{"compound": "δ-niobium(III) nitride", "method": "DFT (PBE)", "atomic volume [Å3/atom]": 10.8, "experimental value": "volume = 10.50 Å³/atom (diffraction)"}
{"compound": "PdS2", "space_group": "Pbca", "method": "DFT (PBE)", "remark": "doubtful: it includes the strain energy of another functional's geometry", "ΔHf [eV atom⁻¹]": -0.24, "experimental value": "formation enthalpy = -81.2 kJ/mol (298 K)"}
{"compound": "tetragonal AlInP2", "space_group": "P-4m2, tetragonal", "system": "-2% uniaxial strain along [001]", "method": "DFT (PBEsol)", "lowest zone-center optical phonon frequency (negative if imaginary) [cm-1]": 95.38}
{"compound": "alpha-molybdenum digermanide", "system": "+1.5% biaxial strain in the (001) plane", "method": "DFT (PBEsol)", "d_max from Mo to its first coordination shell [Å]": 2.844, "lattice strain perpendicular to the (001) planes [%]": -0.769}
{"compound": "GeInSbTe4", "system": "sheet", "method": "DFT (PBEsol)", "CBM effective mass [m0]": 0.24}
{"compound": "delafossite AgO2Sc", "space_group": "R-3m, rhombohedral", "method": "DFT (PBE)", "atomic volume [Å3/atom]": 14.1}
{"compound": "hcp copper", "system": "+2% biaxial strain in the (0001) plane", "method": "DFT (PBEsol)", "unit-cell parameter a [Å]": 2.564, "lattice constant c [Å]": 4.088, "crystallographic density Dx [g/cm^3]": 9.067, "average nearest-neighbor distance ⟨dNN⟩ [Å]": 2.524, "min. Cu–1NN distance [Å]": 2.524, "d_max from Cu to its first coordination shell [Å]": 2.564, "experimental value": "unstrained Cu (fcc, Fm-3m): density = 8.933 g/cm³ (293 K, X-ray)"}
{"compound": "diantimony tritelluride (Sb2Te3)", "system": "sheet", "method": "DFT (r2SCAN)", "unit-cell parameter a [Å]": 4.294, "average nearest-neighbor distance ⟨dNN⟩ [Å]": 3.037, "thickness d from the bottommost to the topmost atom [Å]": 7.371}
{"compound": "monoclinic Mo4S5Se3", "space_group": "Pm, monoclinic", "system": "+0.8% biaxial strain in the (001) plane", "method": "GFN1-xTB (tight binding)", "calculated minimum direct band gap [eV]": 1.404}
{"compound": "tetragonal Ge3PbSi2", "space_group": "I-4m2, tetragonal", "method": "DFT (PBE)", "atomic volume [Å3/atom]": 25.2}
{"compound": "Ba6SiGeO10", "space_group": "I-42m", "system": "+1% biaxial strain in the (110) plane", "method": "DFT (r2SCAN)", "remark": "doubtful", "CBM effective mass [m0]": 0.55}
{"compound": "hexagonal columbium carbide (NbC)", "space_group": "P-6m2, hexagonal", "method": "PET-OMAD-S (machine-learned potential)", "elastic constant C44 [GPa]": 68.82}
{"compound": "CsCl-type nickel monoaluminide", "method": "DFT (LDA)", "remark": "doubtful: it includes the strain energy of another functional's geometry", "ΔHf [eV atom⁻¹]": -0.67, "experimental value": "formation enthalpy = -120 kJ/mol (B2)"}
{"compound": "PbSiC2", "space_group": "P3m1", "method": "DFT (PBE)", "ΔHf [eV atom⁻¹]": 0.86}
{"compound": "CrVO4-type O4PV", "system": "-3.6% uniaxial strain along [100], other dimensions held", "method": "PET-OMat-S (machine-learned potential)", "remark": "not the ground state", "strain energy [meV per atom]": 13.31, "axial stress under uniaxial loading (tensile positive) [GPa]": -10.86}
{"compound": "antifluorite dilithium selenide", "space_group": "Fm-3m, cubic", "method": "GW (G0W0 from PBE)", "calculated Eg [eV]": 4.47}
{"compound": "MoSeTe3V", "system": "sheet, +1.2% biaxial strain in its plane", "method": "DFT (PBE)", "calculated Eg [eV]": 0.00}
{"compound": "tetragonal NiPtSi2", "space_group": "P4mm, tetragonal", "method": "DFT (r2SCAN)", "atomic volume [Å3/atom]": 13.1}
{"compound": "rhombohedral PtTe", "space_group": "R-3m, rhombohedral", "system": "+1% biaxial strain in the (0001) plane", "method": "r2SCAN+rVV10", "DOS within ~0.2 eV of EF [states/eV per atom]": 0.457, "⟨vF⟩ [10⁵ m/s]": 8.589}
{"compound": "orthorhombic AsNbPTa", "space_group": "Imm2, orthorhombic", "system": "-1% biaxial strain in the (001) plane", "method": "DFT (PBE)", "DOS within ~0.2 eV of EF [states/eV per atom]": 0.166, "strain energy [meV per atom]": 3.728, "average in-plane normal stress (+ tensile, − compressive) [GPa]": -3.437}
{"compound": "Cu2O", "space_group": "Pn-3m", "method": "hybrid DFT (HSE06)", "calculated Eg [eV]": 1.96, "experimental value": "band gap = 2.17 eV (cuprite)"}
{"compound": "orthorhombic iron orthotantalate (FeTaO4)", "space_group": "Cmmm, orthorhombic", "method": "LDA+U", "remark": "not the ground state", "net spin moment [μB/atom]": 0.83}
{"compound": "gamma''-NbNi3", "space_group": "I4/mmm", "method": "DFT (PBEsol)", "DOS within ~0.2 eV of EF [states/eV per atom]": 0.414, "⟨vF⟩ [10⁵ m/s]": 4.064, "ħω_p (directional average) [eV]": 4.212, "Drude plasma frequency for light polarized in the basal plane [eV]": 4.574, "free-carrier plasma energy in the c direction [eV]": 3.374, "orientation-averaged ρλ product [10⁻¹⁶ Ω m²]": 13.21}
{"compound": "tetragonal Co2Pd", "space_group": "I4/mmm, tetragonal", "method": "MACE-MPA-0 (machine-learned potential)", "ΔHf [eV atom⁻¹]": 0.04}